| crystal | space group | case | functional | remark | top optical phonon [cm-1] | observed |
|---|---|---|---|---|---|---|
| La2LiCuSi2 | P-6m2 | - | MACE-MPA-0 (machine-learned potential) | without LO-TO splitting | 398 | - |
| BiLaBa<sub>2</sub>O<sub>6</sub> | C2/m, #12 | -4.5% strain along [010], no Poisson relaxation | DFT-r2SCAN | without LO-TO splitting | 692 | - |
| CaMg2H6 | P4/mmm | - | DFT (LDA) | without LO-TO splitting | 1777 | - |
| Au<sub>2</sub>K<sub>3</sub>I | P4/mmm, #123 | - | DFT-r2SCAN | without LO-TO splitting | 140 | - |
| beta-MoSi2 | P6222 | +1.8% shear strain between [1-100] and [0001] | DFT-PBEsol | without LO-TO splitting | 418 | unstrained MoSi2 (I4/mmm): highest zone-centre phonon 440 cm⁻¹ (Raman scattering) |
| AuSi<sub>2</sub>P<sub>3</sub> | Imm2, #44 | - | MACE-MPA-0 (machine-learned potential) | without LO-TO splitting | 404 | - |
| ordered GaP<sub>0.6</sub>Sb<sub>0.4</sub> | R3m, #160 | +3% biaxial strain parallel to (11-20), zero out-of-plane strain | DFT-r2SCAN | without LO-TO splitting | 336 | - |
| B2 ruthenium aluminide | - | [001], [110] shear strain component = +3% | optB88-vdW | without LO-TO splitting | 316 | - |
| Dy<sub>2</sub>AsO<sub>2</sub> | I4/mmm, #139 | - | SevenNet-l3i5 (machine-learned potential) | without LO-TO splitting | 550 | - |
| Zr<sub>2</sub>SnBaO<sub>6</sub> | Imm2, #44 | - | SevenNet-l3i5+D3(BJ) (machine-learned potential) | without LO-TO splitting | 775 | - |
| InNbHf<sub>2</sub>C | P4/mmm, #123 | - | DFT-PBEsol | without LO-TO splitting | 660 | - |
| Ga<sub>2</sub>InBP<sub>4</sub> | R3m, #160 | (0001) in-plane biaxial strain of +1% | GFN1-xTB (tight binding) | without LO-TO splitting | 646 | - |
| LiNaO | F-43m, #216 | - | SOGGA | without LO-TO splitting | 370 | - |
| Ca<sub>2</sub>PF | Pmmn, #59 | (001) in-plane biaxial strain of +1% | DFT-HSE06 | without LO-TO splitting | 329 | - |
| IrGe | P6<sub>3</sub>/mmc, #194 | - | PET-OMAD-S (machine-learned potential) | without LO-TO splitting | 227 | - |
| Pt2Zn4AlSi | P-6m2 | - | DFT-PBEsol | without LO-TO splitting | 388 | - |